Computed values

Formula	Space group	Case	expt.	Theory	Result
Be2BC	R-3m	-	-	DFT-PBE	net magnetic moment μ 0.00 μB/atom
sodium gadolinium bismuth telluride Na2GdBiTe4	Cccm, No. 66	-	-	r2SCAN+rVV10	maximum magnetic moment on an individual atom 7.03 μB; saturation magnetization 0.00 T; energy gain of the FM state over the most stable alternative spin configuration -4.1 meV per magnetic atom
titanium tin oxide TiSn2O4	P21/c, No. 14	-	-	DFT-r2SCAN	Sn s character of the valence band edge 41 %
strontium hydride SrH2	Fm-3m, No. 225	-	-	DFT-r2SCAN	net magnetic moment μ 0.00 μB/atom
Co-Ga compound Co5Ga3	Pbam, No. 55	double counting: fixed, kelvin: 600	-	PBEsol+DMFT at 600 K with a fixed double counting, paramagnetic	Eg (DMFT, paramagnetic) 0.0 eV; DMFT mass enhancement 2.1; Sommerfeld parameter γ per f.u. in dynamical mean-field theory (DMFT) 82.1 mJ/(mol K²); largest long-time local moment (z component, paramagnetic DMFT) 0.8 μB; maximum DMFT instantaneous local moment √⟨m_z²⟩ 1.60 μB
CsCl-type VRu	-	-	-	DFT-r2SCAN	volumetric mass density 9.38 g/cm^3; crystal binding energy relative to isolated atoms 5.80 eV atom⁻¹; density of states at the Fermi level 0.97 per eV per atom
Mg2(SeO3)(TeO3)	Pmn21, No. 31	-	-	DFT-r2SCAN	volumetric mass density 4.91 g/cm^3; E_hull (compound itself excluded from the hull) 69 meV atom⁻¹; crystal binding energy relative to isolated atoms 4.31 eV atom⁻¹
cesium oxide Cs2O	Pbcn, No. 60	-	Cs2O (R-3m): volume = 33.10 Å³/atom (diffraction)	r2SCAN+rVV10	V/N 30.5 Å³/atom